First-principles data

[GAM] Rb4K4Ag4As3P (Cm, No. 8): theoretical band-gap energy = 1.00 eV
[rVV10] Bi2Sb2S3Te3 (P2/m), sheet, 3 layers: theoretical band-gap energy = 0.19 eV
[evGW@r2SCAN] Ag2HgGeTe3S (P1, No. 1): theoretical band-gap energy = 0.82 eV
[HSE06] Tl2ReCl2Br4(110) (C2/m, No. 12), slab thickness = 23.0 Å (remark: not the ground state): theoretical band-gap energy = 2.35 eV
[r²SCAN] BaLa2Zn3(110) (P4/mmm, No. 123), slab thickness = 10.7 Å: theoretical band-gap energy = 0.00 eV
[HSE06] Y2ScIn2(100) (P4/mbm, No. 127), slab thickness = 7.8 Å: theoretical band-gap energy = 0.00 eV
[r2SCAN+D4] Sr2ZnO2I2 (I4/mmm), sheet, 1 layer: theoretical band-gap energy = 2.15 eV
[r²SCAN] Sr4Mg3Zn2, (110)-oriented film, ~8 Å thick, indexed on the ordered crystal's axes, outermost Zn replaced by Cd: theoretical band-gap energy = 0.00 eV
[r²SCAN] Nb2WGe2 (P4/mbm, No. 127): theoretical band-gap energy = 0.00 eV
[HSE06] Sr2BiF2(101) (I4/mmm, No. 139), slab thickness = 3.9 Å: theoretical band-gap energy = 0.00 eV
[HSE06] TiMoSi4(110) (C2/m, No. 12), slab thickness = 10.1 Å: theoretical band-gap energy = 0.00 eV
[PBEsol+DMFT] Ti5CrRh4(110) (P4/mmm, No. 123), slab thickness = 4.2 Å: theoretical band-gap energy = 0.00 eV
[HSEsol+SOC] LaZn2As2, (10-11)-oriented film, thickness t ≈ 10 Å (ordered-cell indices): theoretical band-gap energy = 0.00 eV
[HSE06] CsRbSb2S4 (C2), (100) surface, 11.8 Å film: theoretical band-gap energy = 2.51 eV
[B1WC] CuHg2AlSe4 (Pmn21): theoretical band-gap energy = 0.82 eV
[PBEsol] Ba2Pt3Zn6 (P-62m, No. 189): theoretical band-gap energy = 0.00 eV
[PBEsol] LaCoPO(100) (P4/nmm, No. 129), slab thickness = 3.9 Å: theoretical band-gap energy = 0.00 eV [measured: bulk LaCoPO (P4/nmm): band gap 0 eV (metallic, no gap)]
[PBEsol] Zr3FeN (Cmcm, No. 63): theoretical band-gap energy = 0.00 eV
[HSE06+D3] CdAt2 (R-3m), sheet, 2 layers: theoretical band-gap energy = 2.54 eV
[r2SCAN+rVV10] HfZrO4 (Pmn21): theoretical band-gap energy = 3.63 eV
[HSE06] Y4BiTe3 (I4/mmm), (100) surface, 12.2 Å film: theoretical band-gap energy = 0.00 eV
[PBEsol] Rb4AlIn3Bi4H4 (P3m1) (remark: doubtful: the gap is so narrow that the bands may be crossed or inverted): theoretical band-gap energy = 0.09 eV
[SCAN0] Sb2SeTe2 (P2/m, No. 10): theoretical band-gap energy = 0.85 eV [measured: Sb2SeTe2 (alloy, R-3m): band gap 0.38 eV (4.2 K, infrared transmission)]
[HSE06] Ir3CoSi2(110) (Pmc21, No. 26), slab thickness = 3.5 Å: theoretical band-gap energy = 0.00 eV
[r²SCAN] scheelite GdVO4(001), slab thickness = 11.3 Å: theoretical band-gap energy = 3.12 eV
[BEEF-vdW] C49 HfGe2(100), slab thickness = 9.5 Å: theoretical band-gap energy = 0.00 eV [measured: bulk HfGe2 (Cmcm): band gap 0 eV (a metal, no gap)]
[HSE06] Ag3Zn3In(0001) (P63/m, No. 176), slab thickness = 9.3 Å: theoretical band-gap energy = 0.00 eV
[HISS] GaAl2As3(100) (Pmn21, No. 31), slab thickness = 6.0 Å: theoretical band-gap energy = 1.16 eV
[HSE06] Ca2AuBi(110) (Fm-3m, No. 225), slab thickness = 5.3 Å: theoretical band-gap energy = 0.50 eV
[HSE06] tetragonal YSi2(110), slab thickness = 5.5 Å: theoretical band-gap energy = 0.00 eV [measured: bulk YSi2 (phase not stated): band gap 0 eV (metallic, no gap)]
[PBEsol+DMFT] CuAl2-type Ta2Ni (I4/mcm): theoretical band-gap energy = 0.00 eV [measured: band gap 0 eV (C16, a metal, no gap)]
[LDA] YS2 (P21/c, No. 14) (remark: doubtful: the gap is so narrow that the bands may be crossed or inverted): theoretical band-gap energy = 0.05 eV